Calculated properties

Li2VAlO4 [Pmmn, no. 59] by r²SCAN+D3(BJ)-ATM -> magnetic moment per atom 0.25 μB per atom
Nb4As3P [Cm], Se substituting for P, 1 in 6 by PET-OMAD-S (machine-learned potential) -> substitutional energy 0.56 eV
Fe6Co5Ni [Pmmm, no. 47], Zn incorporated on the Co sublattice (site 3 of 3), Zn doping level: 10% by DFT-PBE -> unit-cell edge length a 2.870 Å, b-axis lattice constant 5.683 Å, lattice parameter c 8.548 Å, avg. dopant–NN distance (8 neighbors) 2.513 Å, volume change per atom 0.823 %
ordered Sc0.25In0.25Ga0.25Al0.25N [P2/m, no. 10] by DFT-PBEsol -> average distance between In and its 6 nearest neighbours 2.279 Å, average distance between Ga and its 6 nearest neighbours 2.146 Å
pyrite-type OsSe2 by DFT-PBE (remark: doubtful) -> DOS near E_F (about ±0.4 eV) 0.098 states/eV per atom
Si2CGe (11-20) surface [R3m, no. 160], 3.6 Å thick film by DFT-PBE -> surface energy per unit area 0.77 J/m²
InGaO3 (0001) surface [R-3, no. 148], 18.8 Å thick film by DFT-PBE -> CBM depth below vacuum 4.39 eV
ordered CuIn0.5Al0.5O2 (11-20) surface [R-3m, no. 166], 6.1 Å thick film by DFT-PBE -> CBM depth below vacuum 4.26 eV
4H-Ge (0001) surface [P63/mmc, no. 194], 6.7 Å layer with hydrogen surface passivation by RPBE (remark: doubtful: it includes the strain energy of another functional's geometry) -> surface energy referenced to the bulk and molecular H2 0.224 J/m²
LaB2C2 [P4/mbm, no. 127] by DFT-PBE -> DOS near E_F (about ±0.4 eV) 0.195 states/eV per atom
ZrMo2O8 [P-3m1, no. 164], 2D sheet, 3L by PBE+D3(BJ) -> mean nearest-neighbor separation 1.791 Å, distance between the outermost atomic planes 18.86 Å, avg. interlayer spacing 5.954 Å
D019 MoCo3 [P63/mmc] by MACE-MPA-0 (machine-learned potential) -> atomic volume 11.6 Å^3/atom [expt.: volume 11.69 Å³/atom (diffraction)]
TaNbCN [Pmm2] by PET-MAD-S 1.6 (machine-learned potential) -> shear modulus (VRH average) 161.2 GPa, VRH Young's modulus 400.2 GPa, Poisson's ratio (Voigt–Reuss–Hill average) 0.241
Mo2SSe3 [P3m1], Cl substituting for S, 1 in 4 by PBE+D3(BJ) -> substitutional energy 1.16 eV
SnSi2O6 [C2], neutral Sn vacancy, 36-atom cell, from the pure elements by DFT-PBEsol -> formation energy 12.12 eV
wurtzite GeC (10-10) surface [P63mc, no. 186], 5.6 Å layer with hydrogen surface passivation by DFT (LDA) -> CBM depth below vacuum 1.64 eV
In6Se5S [Cm, no. 8], 2D sheet, 2L by PBE+D3(BJ) -> CBM effective mass 0.16 mₑ
ordered LiTa0.5Nb0.5O3 [C2, no. 5] by DFT-PBE -> density 5.100 g/cc, mean nearest-neighbor separation 1.985 Å, unit-cell edge length a 5.096 Å, b-axis lattice constant 9.711 Å, lattice parameter c 5.140 Å, conventional unit cell angle β 100.8 degrees
EuCd2As2 (0001) surface [P-3m1, no. 164], 14.2 Å thick film by DFT (r2SCAN) -> theoretical bandgap energy 0.00 eV
MnS [R-3m, no. 166], neutral interstitial Mn, 28-atom simulation cell by DFT-PBEsol -> displacement d_max of the most displaced host atom 0.487 Å
NbAsP, (100)-oriented film, film thickness ~8 Å, plane indexed on the ordered lattice, Si replacing the outermost As atoms by DFT-PBEsol -> mean nearest-neighbor separation 2.394 Å, distance between the outermost atomic planes 6.387 Å, nearest-neighbor distance between a substituted site and the rest of the film 2.574 Å
Ga5AlSb6 [C222, no. 21] by PBE+D3(BJ) (remark: doubtful: it includes the strain energy of another functional's geometry) -> formation energy per atom -0.11 eV atom⁻¹
CoPt2NiSi2 (11-20) surface [R3m, no. 160], 5.7 Å thick film by DFT-PBEsol -> magnetic moment per atom 0.13 μB per atom
Sm-type Li, neutral vacancy (site 2 of 2), relative to the pure elements, supercell of 48 atoms by WC (remark: doubtful: it includes the strain energy of another functional's geometry) -> formation energy 0.61 eV
PtPdSi2 [P21/m, no. 11], As incorporated on the Si sublattice (site 1 of 2), at a (010) biaxial strain of -3% (ordered structure's axes), site fraction 1/16 by PET-OMAD-S (machine-learned potential) -> substitutional energy 0.93 eV
monoclinic NiP2 (001) surface [C2/c, no. 15], 9.7 Å thick film by DFT-PBEsol (remark: doubtful) -> theoretical bandgap energy 0.00 eV [expt.: bulk NiP2 (C2/c): optical gap 0.73 eV (298 K)]
Sb2Te3 [Pnma, no. 62], 2D sheet, layer count 1 by PBE+D3(BJ) -> mean nearest-neighbor separation 2.913 Å, distance between the outermost atomic planes 6.621 Å, unit-cell edge length a 4.229 Å, b-axis lattice constant 10.24 Å
wurtzite GaN [P63mc], neutral Ga vacancy, 36-atom cell by DFT-PBE (remark: doubtful) -> total spin magnetic moment of the cell 3.001 μB
Si-XII by HSEsol (remark: doubtful: the gap is so narrow that the bands may be crossed or inverted) -> theoretical lowest direct bandgap 1.478 eV [expt.: Si (Fd-3m): smallest direct gap 3.4 eV (298 K, at Γ)]
Mg3CdZn2O6 [P3m1, no. 156], Bi incorporated on the Mg sublattice (site 3 of 3), 1 out of 9 by DFT-PBE -> substitutional energy 4.84 eV
PtCrSb2 [P-3m1, no. 164] by DFT-PBEsol -> bulk modulus B_0 102 GPa
Co2ZnSn (110) surface [P4/mmm, no. 123], 4.3 Å thick film by DFT-PBE -> DOS near E_F (about ±0.2 eV) 1.311 states/eV per atom, spin polarization P close to the Fermi level -65.86 %, maximum local spin moment 1.364 μB